Compound	Symmetry	System	Theory	Remark	ω_max(Γ) [1/cm]	measured
rhombohedral Cu6GaAlF12	R-3m, #166	-	PET-MAD-S 1.6 (machine-learned potential)	without LO-TO splitting	606	-
monoclinic W3MoGeSi7	Cm, #8	-	SevenNet-l3i5 (machine-learned potential)	without LO-TO splitting	471	-
trigonal InGaN2	P3m1, #156	-2% biaxial strain in the (0001) plane	GFN1-xTB (tight binding)	without LO-TO splitting	476	-
tetragonal Ga3Al	I4/mmm, #139	at 4 GPa	GGA-PBE	without LO-TO splitting	221	-
tetragonal In3GaTe4	I-42m, #121	-	GGA-PBEsol	without LO-TO splitting	198	-
rhombohedral zinc germanium nitride	R-3m, #166	-	optB88-vdW	without LO-TO splitting	611	ZnGeN2 (Pna21): highest zone-centre phonon 785.9 cm⁻¹ (single crystal, polarized micro-Raman)
C15 YIr2	-	-	GGA-PBE	without LO-TO splitting	221	-
cubic SrF2	Fm-3m	-	GGA-PBEsol	without LO-TO splitting	284	highest zone-centre phonon 383 cm⁻¹ (fluorite, 300 K)